Simulation summary

Within GGA-PBEsol, TaWMoP3 (P3m1) is found to have a second-order elastic constant C33 of 486.6 GPa, a second-order elastic constant C44 of 199.9 GPa, a direction-averaged Drude plasma frequency of 4.573 eV, an ωp (basal plane) of 4.225 eV, a free-carrier plasma energy in the c direction of 5.200 eV and an orientationally averaged ρλ figure of merit of 12.71 10⁻¹⁶ Ω m².

Within DFT-LDA, HfNiGe (F-43m) is found to have a cell volume per atom of 15.7 A^3/atom.

Within DFT-LDA, YGa2 intermetallic (P6/mmm, #191) (-2.25% biaxial strain in (11-20), no Poisson relaxation) (remark: doubtful: the average over energy may be far from the value at the Fermi level itself, and can even change the other way) is found to have an electronic density of states near the Fermi level (within about 0.2 eV) of 0.409 states/eV per atom.

Within SCAN, alpha-GeTe (R3m, #160) ((0001) in-plane biaxial strain of +0.8%) is found to have an E(ε) − E(0) of 0.991 meV/atom and a mean in-plane stress (negative in compression) of 0.800 GPa.

wurtzite InN (P63mc, #186) (+2.4% biaxial strain in (0001), no Poisson relaxation) was studied in GGA-PBEsol (remark: doubtful: the gap is so narrow that the bands may be crossed or inverted), where its calculated lowest direct bandgap equals 0.035 eV. When unstrained InN (wurtzite, P63mc) is measured, the band gap is 0.69 eV (0 K).

Within GGA-PBE, Au (Fm-3m) is found to have a compression modulus of 140 GPa. Experiment gives it a bulk modulus of 167 GPa (fcc, ultrasonic).

Within PET-OMAD-S (machine-learned potential), pyrite-type OsTe2 is found to have a cell volume per atom of 22.0 A^3/atom. When OsTe2 (Pa-3) is measured, the volume is 21.81 Å³/atom (diffraction).

ordered In0.5Ga0.5N (P-4m2, #115) was studied in GGA-PBEsol, where its calculated lowest direct bandgap equals 0.281 eV. Experiment gives In0.5Ga0.5N (alloy, wurtzite, P63mc) a band gap of 1.75 eV (film, 295 K, optical absorption).

Within GGA-PBEsol, indium aluminum phosphide (In2AlP3) (I-4m2, #119) is found to have a mh* (harmonic average over directions) of 0.207 m_e.

Within GGA-PBEsol, zinc-blende HgSe (F-43m, #216) (at 6 gigapascals) is found to have a compression modulus of 80 GPa. As measured, HgSe (F-43m) at ambient pressure has a bulk modulus of 50 GPa.

Ti (P6/mmm) (-0.5% biaxial strain in the (0001) plane) was studied in PET-OMat-S (machine-learned potential), where its wavenumber of the lowest-lying optical phonon at the Brillouin zone centre (negative if imaginary) equals 93.30 cm⁻¹.

Within MACE-MPA-0 (machine-learned potential), AlB2-type VB2 (under +6.75% shear between [0001] and [11-20]) is found to have an E(ε) − E(0) of 28.88 meV/atom and a shearing stress of 17.68 GPa.

potassium tin phosphide (KSnP) (P63/mmc, #194) (lattice fixed to that of KZnP) was studied in rSCAN, where its electronic density of states near the Fermi level (within about 0.2 eV) equals 0.562 states/eV per atom.

α-Ta2C (at 3 gigapascals) was studied in MACE-MPA-0 (machine-learned potential), where its cell volume per atom equals 13.7 A^3/atom. In the lab, Ta2C (P-3m1) at ambient pressure shows a volume of 13.77 Å³/atom (293 K, diffraction).

barium zinc tungsten oxide (Ba2ZnWO6) (Fm-3m, #225) was studied in GGA-PBEsol (remark: without LO-TO splitting), where its ω_max(Γ) equals 810 cm⁻¹. Experiment gives it a highest zone-centre phonon of 822 cm⁻¹ (powder, Raman).

C40 TaSi2 (P6222, #180) was studied in PET-OMAD-S (machine-learned potential), where its second-order elastic constant C44 equals 119.8 GPa, its Hill-averaged Poisson ratio equals 0.213, its vL (polycrystal) equals 6.167 km s⁻¹, its transverse sound velocity vt of the polycrystalline aggregate equals 3.724 km s⁻¹ and its elastic Debye temperature θD equals 504.9 K. As measured, it has a C44 of 143.7 GPa (resonant ultrasound spectroscopy), a Poisson's ratio of 0.1892 (single crystal, resonant ultrasound spectroscopy) and a Debye temperature of 552 K (from elastic constants by resonant ultrasound spectroscopy).